{"formula": "HgSiNP", "sg": "P3m1", "case": "+1.5% uniaxial strain along [11-20]", "xc": "PBE", "cell volume per atom [Å³/atom]": 17.9}
{"formula": "Ru2GeSi", "sg": "P2_1", "case": "-3% biaxial strain in the (001) plane, other dimensions held", "xc": "HSE06", "remark": "doubtful: the step to a band edge, which was taken from another method's bands, may not hold here", "calculated lowest direct band-gap energy E_dir [eV]": 0.553, "experimental value": "unstrained RuSi0.5Ge0.5 (alloy, P213): band gap = 0.2 eV (electrical transport)"}
{"formula": "wurtzite MgO", "sg": "P6_3mc", "case": "+2% biaxial strain in the (10-10) plane, other dimensions held", "xc": "rigid-ion Morse (force field)", "remark": "without LO-TO splitting", "highest phonon wavenumber at q = 0 (without LO–TO splitting) [cm-1]": 589, "experimental value": "unstrained MgO (rocksalt, Fm-3m): highest zone-centre phonon = 396 cm⁻¹ (single crystal, 300 K, infrared spectroscopic ellipsometry)"}
{"formula": "GaAl7CaBa", "sg": "P2", "xc": "PBE", "a-axis length [angstrom]": 6.326, "cell length b [angstrom]": 6.352, "c lattice constant [angstrom]": 6.425, "volumetric mass density [g/cm^3]": 3.208, "avg. NN distance r_NN [angstrom]": 2.806, "lattice angle β of the conventional cell [degrees]": 119.1}